{"compound": "LuPd3S4", "space_group": "Pm-3n", "method": "PBE", "cell volume per atom [A^3/atom]": 19}
{"compound": "NiTbGe₂", "space_group": "Cmcm, #63", "method": "PBE", "cell volume per atom [A^3/atom]": 18, "experimental value": "volume 17.06 Å³/atom (diffraction)"}